{"formula": "MgCoGe", "sg": "P4/nmm", "xc": "r²SCAN+rVV10", "cell volume per atom [Å3/atom]": 15.0}
{"formula": "Ni3Ga7", "sg": "Im-3m", "xc": "r²SCAN", "cell volume per atom [Å3/atom]": 14.6}
{"formula": "Hg4(OH)Cl3", "sg": "Pm", "xc": "r²SCAN+D4", "cell volume per atom [Å3/atom]": 23.6}
{"formula": "titanium nitride fluoride (TiNF)", "sg": "P4/nmm", "xc": "r²SCAN+D4", "cell volume per atom [Å3/atom]": 11.5}
{"formula": "Na2SrHgSb2", "sg": "Pmn21", "xc": "r²SCAN+rVV10", "cell volume per atom [Å3/atom]": 29.1}
{"formula": "SrSn2P2", "sg": "R-3m", "xc": "r²SCAN", "cell volume per atom [Å3/atom]": 26.2}
{"formula": "Hg2BeSnS4", "sg": "I-42m", "xc": "r²SCAN", "cell volume per atom [Å3/atom]": 23.6}
{"formula": "NaSbTe2", "sg": "Fdd2", "xc": "HSE06", "cell volume per atom [Å3/atom]": 32.7}
{"formula": "CuZnAl", "sg": "F-43m", "xc": "r²SCAN", "cell volume per atom [Å3/atom]": 15.5}
{"formula": "Cu5Zn4Ga", "sg": "P4/mmm", "xc": "r²SCAN", "cell volume per atom [Å3/atom]": 12.6}
{"formula": "KNaAgBi", "sg": "P21/c", "xc": "r²SCAN+rVV10", "cell volume per atom [Å3/atom]": 29.3}
{"formula": "Yb2Pb", "sg": "P63/mmc", "xc": "r²SCAN", "cell volume per atom [Å3/atom]": 29.1, "observed": "Yb2Pb (Pnma): volume 31.09 Å³/atom (diffraction)"}
{"formula": "Sr6Si2NH", "sg": "R3", "xc": "r²SCAN", "cell volume per atom [Å3/atom]": 30.9}
{"formula": "LaIr2B2", "sg": "Fddd", "xc": "r²SCAN+rVV10", "cell volume per atom [Å3/atom]": 15.2}
{"formula": "RbCdSb", "sg": "P63/mmc", "xc": "r²SCAN+rVV10", "cell volume per atom [Å3/atom]": 36.3}
{"formula": "potassium disilicate (K2Si2O5)", "sg": "R32", "xc": "r²SCAN", "cell volume per atom [Å3/atom]": 16.5, "observed": "K2Si2O5 (Cc): volume 15.15 Å³/atom (150 K, diffraction)"}
{"formula": "aluminum vanadate (AlVO4)", "sg": "P3121", "xc": "PBEsol", "cell volume per atom [Å3/atom]": 16.6}
{"formula": "Cs2Te2S", "sg": "P21", "xc": "r²SCAN+rVV10", "cell volume per atom [Å3/atom]": 40.4}
{"formula": "LiSrP", "sg": "P-6m2", "xc": "r²SCAN", "cell volume per atom [Å3/atom]": 22.5}
{"formula": "Heusler Pd2MnSn", "xc": "r²SCAN", "cell volume per atom [Å3/atom]": 16.3, "observed": "volume 16.25 Å³/atom (diffraction)"}
{"formula": "In2Bi", "sg": "Imma", "xc": "r²SCAN", "cell volume per atom [Å3/atom]": 30.0}
{"formula": "Cl2O", "sg": "I41/amd", "xc": "r²SCAN+rVV10", "cell volume per atom [Å3/atom]": 21.0}
{"formula": "AgScCr2O8·2H2O", "sg": "P-1", "xc": "r²SCAN+rVV10", "cell volume per atom [Å3/atom]": 10.9, "observed": "volume 11.36 Å³/atom (diffraction)"}
{"formula": "Ba(SeH)2", "sg": "P212121", "xc": "r²SCAN+rVV10", "cell volume per atom [Å3/atom]": 25.2}
{"formula": "CsSc(SO4)2", "sg": "P-3m1", "xc": "r²SCAN+rVV10", "cell volume per atom [Å3/atom]": 16.6}
{"formula": "LuCo3O6", "sg": "Pnma", "xc": "r²SCAN", "cell volume per atom [Å3/atom]": 9.4}
{"formula": "RbSrSb", "sg": "P4/nmm", "xc": "r²SCAN+rVV10", "cell volume per atom [Å3/atom]": 45.0}
{"formula": "YRuGa", "sg": "Pnma", "xc": "r²SCAN", "cell volume per atom [Å3/atom]": 18.9}
{"formula": "PdPt", "sg": "P63/mmc", "xc": "r²SCAN", "cell volume per atom [Å3/atom]": 15.1}
{"formula": "Li9Ag3Sb4", "sg": "P-43m", "xc": "r²SCAN", "cell volume per atom [Å3/atom]": 17.9}
{"formula": "cubic cesium lead fluoride", "sg": "Pm-3m", "xc": "r²SCAN", "cell volume per atom [Å3/atom]": 22.6, "observed": "volume 22.12 Å³/atom (diffraction)"}
{"formula": "NaBeP", "sg": "C2/m", "xc": "HSE06", "cell volume per atom [Å3/atom]": 18.6}